Computed values

Within DFT-PBEsol, TiTa₂Mo₅ (I4/mmm, No. 139) (+1.6% axial strain along [110] at fixed cross-section) is found to have a mean density of states in a window of roughly ±0.2 eV centred on E_F of 0.766 states/eV per atom, a strain energy per atom of 3.690 meV per atom and a uniaxial tensile stress (negative in compression) of 5.251 GPa. Within DFT-PBEsol, Ag5In2 (Cccm) is found to have a mean density of states in a window of roughly ±0.4 eV centred on E_F of 0.311 states/eV per atom. Within TM, MgTaPd2 (Cmmm) (on the lattice of MgZrPd2) is found to have a mean density of states in a window of roughly ±0.2 eV centred on E_F of 0.745 states/eV per atom. SiBi4Se7 (P-3m1) was studied in rVV10, where its G_VRH equals 23.75 GPa, its modulus of elasticity (Hill average) equals 59.40 GPa, its C11 equals 84.13 GPa, its C12 equals 23.31 GPa and its C13 equals 25.54 GPa. Within DFT (LDA), ordered Ta₀.₅Nb₀.₅As (Imm2, No. 44) (remark: without LO-TO splitting) is found to have a highest phonon wavenumber at q = 0 (without LO–TO splitting) of 278 cm-1. Within DFT-PBEsol, KSn₂As₂ (R3̄m, No. 166) is found to have an enthalpy of formation of -0.29 eV per atom. Cu₂SiTe₃ (Cm, No. 8) was studied in SevenNet-0 (machine-learned potential), where its enthalpy of formation equals -0.07 eV per atom. Within HSE06+D3, F (R3̄m, No. 166) (at p = 8 GPa) is found to have a calculated density of 2.928 g/cm^3. As measured, F2 (solid) at ambient pressure has a density of 1.9 g/cm³. MgCu₂F₁₂ (P4̄m2, No. 115) (at p = 1 GPa) was studied in r2SCAN+rVV10, where its calculated smallest valence-to-conduction band gap at the same k-point equals 0.454 eV. SrAlGeH (P3m1, No. 156) (+2% isotropic strain within the (101̄0) plane) was studied in DFT (LDA), where its V/N equals 18.8 A^3/atom. Within DFT-PBEsol, BaOsFeO6 (P-31m) is found to have a mean density of states in a window of roughly ±0.4 eV centred on E_F of 0.440 states/eV per atom, a spin polarization near the Fermi level of -28.73 %, a maximum local spin moment of 2.168 μ_B and a ΔE vs. P312 order of 87.32 meV per atom. Within M08-SO, CdCl2-type CoCl₂ (R3̄m, No. 166) is found to have a net magnetization of 1.00 μB per atom. RuCo₃CuAl₃ (P4mm, No. 99) was studied in BLYP, where its net magnetization equals 0.40 μB per atom. In₂Si₂O₇ (P2₁/c, No. 14) was studied in MACE-MPA-0 (machine-learned potential), where its enthalpy of formation equals -2.41 eV per atom. Within optB88-vdW, HfO₃ (Cmcm, No. 63) (+1% (010) biaxial strain, out-of-plane dimension fixed) is found to have a calculated smallest valence-to-conduction band gap at the same k-point of 3.285 eV. As2Ga2S3Te3 (R3m) was studied in LAK (remark: doubtful: the average over energy may be far from the value at the Fermi level itself, and can even change the other way), where its mean density of states in a window of roughly ±0.2 eV centred on E_F equals 0.121 states/eV per atom. Within DFT-r2SCAN, HgCdSSe (Cm) is found to have an enthalpy of formation of -0.49 eV per atom. Within DFT-HSE06, RuRhCo₄ (C2/m, No. 12) is found to have a calculated electronic band gap of 0.00 eV. Cu3VS3Te (R3m) was studied in DFT (LDA), where its V/N equals 19.3 A^3/atom. Within MACE-MPA-0 (machine-learned potential), Cr11Si5 (Pm-3m) is found to have a lowest q = 0 optical phonon frequency ν_opt (minus sign if imaginary) of 91.18 cm-1. Na2Li2MgZnTe4 (Cm) was studied in PBE0, where its calculated smallest valence-to-conduction band gap at the same k-point equals 2.683 eV. ZrNbC (P-3m1) (at 2.5 GPa) was studied in r2SCAN-L, where its mean density of states in a window of roughly ±0.4 eV centred on E_F equals 0.703 states/eV per atom. Within DFT-r2SCAN, Cs2TaOBr5 (I4mm) is found to have an enthalpy of formation of -1.94 eV per atom. Within ωB97X, cubic TiS₂ (uniaxial [001] strain of -2.4%) is found to have a calculated electronic band gap of 4.18 eV. Experiment gives TiS2 (P-3m1) a band gap of 0.3 eV (give or take 0.1, an indirect gap, at an unstated temperature, by angle-resolved photoemission, on a nearly stoichiometric sample).